{"formula": "Li3Co4Ni3Ga8 intermetallic", "sg": "Cmmm", "xc": "r2SCAN", "remark": "the magnetic order is undecided", "maximum local magnetic moment [μ_B]": 1.70, "saturation magnetic polarisation Js [T]": 0.00, "absolute DOS spin polarization at EF [%]": 0.00, "energy of the lowest non-ferromagnetic order relative to the ferromagnetic state [meV per magnetic atom]": -1}
{"formula": "ScNbV4In2 intermetallic", "sg": "P4/mmm", "xc": "r2SCAN", "maximum local magnetic moment [μ_B]": 2.43, "saturation magnetic polarisation Js [T]": 0.00, "absolute DOS spin polarization at EF [%]": 0.00, "energy of the lowest non-ferromagnetic order relative to the ferromagnetic state [meV per magnetic atom]": -275}
{"formula": "Sr16Cu8O23", "sg": "P-1", "xc": "r2SCAN+U", "maximum local magnetic moment [μ_B]": 0.54, "saturation magnetic polarisation Js [T]": 0.00, "energy of the lowest non-ferromagnetic order relative to the ferromagnetic state [meV per magnetic atom]": -132}
{"formula": "manganese copper aluminum germanide (Mn4Cu2AlGe)", "sg": "I4mm", "xc": "r2SCAN", "maximum local magnetic moment [μ_B]": 3.77, "saturation magnetic polarisation Js [T]": 0.00, "absolute DOS spin polarization at EF [%]": 0.00, "energy of the lowest non-ferromagnetic order relative to the ferromagnetic state [meV per magnetic atom]": -77}
{"formula": "iron gallium telluride (FeGa2Te4)", "sg": "I-4", "xc": "r2SCAN+rVV10", "maximum local magnetic moment [μ_B]": 3.31, "saturation magnetic polarisation Js [T]": 0.00, "energy of the lowest non-ferromagnetic order relative to the ferromagnetic state [meV per magnetic atom]": -14.8}
{"formula": "CmOI", "sg": "Pmmn", "xc": "r2SCAN+rVV10", "maximum local magnetic moment [μ_B]": 6.34, "saturation magnetic polarisation Js [T]": 0.00, "energy of the lowest non-ferromagnetic order relative to the ferromagnetic state [meV per magnetic atom]": -26}
{"formula": "V4CrMg2Cu2NaO16", "sg": "C2/m", "xc": "r2SCAN", "remark": "the magnetic order is undecided", "maximum local magnetic moment [μ_B]": 2.39, "saturation magnetic polarisation Js [T]": 0.04, "energy of the lowest non-ferromagnetic order relative to the ferromagnetic state [meV per magnetic atom]": -17}
{"formula": "iron titanium oxide (Fe21Ti9O40)", "sg": "P1", "xc": "r2SCAN+U", "maximum local magnetic moment [μ_B]": 3.92, "saturation magnetic polarisation Js [T]": 0.09, "energy of the lowest non-ferromagnetic order relative to the ferromagnetic state [meV per magnetic atom]": -44}
{"formula": "niobium molybdenum oxide (Nb2MoO7)", "sg": "C2/m", "xc": "r2SCAN+rVV10", "remark": "the magnetic order is undecided", "maximum local magnetic moment [μ_B]": 0.76, "saturation magnetic polarisation Js [T]": 0.05, "absolute DOS spin polarization at EF [%]": 23, "energy of the lowest non-ferromagnetic order relative to the ferromagnetic state [meV per magnetic atom]": -3}
{"formula": "barium manganese oxide (BaMnO2)", "sg": "Pna21", "xc": "r2SCAN", "maximum local magnetic moment [μ_B]": 3.75, "saturation magnetic polarisation Js [T]": 0.00, "energy of the lowest non-ferromagnetic order relative to the ferromagnetic state [meV per magnetic atom]": -129}
{"formula": "full-Heusler SnZrCo2", "xc": "PBEsol", "maximum local magnetic moment [μ_B]": 1.06, "saturation magnetic polarisation Js [T]": 0.39, "absolute DOS spin polarization at EF [%]": 96, "energy of the lowest non-ferromagnetic order relative to the ferromagnetic state [meV per magnetic atom]": 58, "experiment": "saturation moment per atom = 0.41 μB"}
{"formula": "mu-phase Co7W6", "xc": "r2SCAN", "remark": "the magnetic order is undecided", "maximum local magnetic moment [μ_B]": 1.87, "saturation magnetic polarisation Js [T]": 0.42, "absolute DOS spin polarization at EF [%]": 10, "energy of the lowest non-ferromagnetic order relative to the ferromagnetic state [meV per magnetic atom]": -7}
{"formula": "Ni16CoFe6Si7O40", "sg": "Imm2", "xc": "r2SCAN", "maximum local magnetic moment [μ_B]": 3.81, "saturation magnetic polarisation Js [T]": 0.67, "energy of the lowest non-ferromagnetic order relative to the ferromagnetic state [meV per magnetic atom]": -91}
{"formula": "lithium iron nitride (Li3FeN2)", "sg": "I-42d", "xc": "HSE06", "maximum local magnetic moment [μ_B]": 3.54, "saturation magnetic polarisation Js [T]": 0.00, "energy of the lowest non-ferromagnetic order relative to the ferromagnetic state [meV per magnetic atom]": -461}
{"formula": "barium nickel telluride (BaNiTe3)", "sg": "C2/m", "xc": "r2SCAN", "remark": "the magnetic order is undecided", "maximum local magnetic moment [μ_B]": 0.37, "saturation magnetic polarisation Js [T]": 0.02, "absolute DOS spin polarization at EF [%]": 21, "energy of the lowest non-ferromagnetic order relative to the ferromagnetic state [meV per magnetic atom]": 0.0}
{"formula": "Fe7IrO12", "sg": "R3", "xc": "r2SCAN+U", "maximum local magnetic moment [μ_B]": 3.90, "saturation magnetic polarisation Js [T]": 0.28, "energy of the lowest non-ferromagnetic order relative to the ferromagnetic state [meV per magnetic atom]": -195}
{"formula": "Bi2IrO7", "sg": "C2/m", "xc": "r2SCAN+rVV10", "maximum local magnetic moment [μ_B]": 0.66, "saturation magnetic polarisation Js [T]": 0.00, "absolute DOS spin polarization at EF [%]": 0.00, "energy of the lowest non-ferromagnetic order relative to the ferromagnetic state [meV per magnetic atom]": -27}
{"formula": "Mn3GeN", "sg": "Cmcm", "xc": "r2SCAN", "maximum local magnetic moment [μ_B]": 3.39, "saturation magnetic polarisation Js [T]": 0.00, "absolute DOS spin polarization at EF [%]": 0.00, "energy of the lowest non-ferromagnetic order relative to the ferromagnetic state [meV per magnetic atom]": -146, "experiment": "Mn3GeN (T4 tetragonal, I4/mcm): saturation moment per atom = 0.158 μB (approximate, extrapolated to 0 K and infinite field)"}
{"formula": "Cr2V2O10BP", "sg": "C2", "xc": "r2SCANh", "maximum local magnetic moment [μ_B]": 2.33, "saturation magnetic polarisation Js [T]": 0.00, "energy of the lowest non-ferromagnetic order relative to the ferromagnetic state [meV per magnetic atom]": -212}
{"formula": "tantalum technetium oxide (Ta2TcO7)", "sg": "I-4m2", "xc": "r2SCAN", "maximum local magnetic moment [μ_B]": 1.56, "saturation magnetic polarisation Js [T]": 0.00, "energy of the lowest non-ferromagnetic order relative to the ferromagnetic state [meV per magnetic atom]": -103}
{"formula": "Pt2O3", "sg": "Ama2", "xc": "r2SCAN", "remark": "the magnetic order is undecided", "maximum local magnetic moment [μ_B]": 0.37, "saturation magnetic polarisation Js [T]": 0.20, "absolute DOS spin polarization at EF [%]": 58, "energy of the lowest non-ferromagnetic order relative to the ferromagnetic state [meV per magnetic atom]": 0.1}
{"formula": "manganese iron boride (MnFeB)", "sg": "Ima2", "xc": "r2SCAN", "maximum local magnetic moment [μ_B]": 2.57, "saturation magnetic polarisation Js [T]": 1.99, "absolute DOS spin polarization at EF [%]": 6, "energy of the lowest non-ferromagnetic order relative to the ferromagnetic state [meV per magnetic atom]": 86}
{"formula": "Fe2CrRuO6", "sg": "R3", "xc": "r2SCAN+U", "maximum local magnetic moment [μ_B]": 3.87, "saturation magnetic polarisation Js [T]": 0.23, "energy of the lowest non-ferromagnetic order relative to the ferromagnetic state [meV per magnetic atom]": -88}
{"formula": "L12 Co3Ta", "sg": "Pm-3m", "xc": "r2SCAN", "maximum local magnetic moment [μ_B]": 0.84, "saturation magnetic polarisation Js [T]": 0.45, "absolute DOS spin polarization at EF [%]": 92, "energy of the lowest non-ferromagnetic order relative to the ferromagnetic state [meV per magnetic atom]": 25}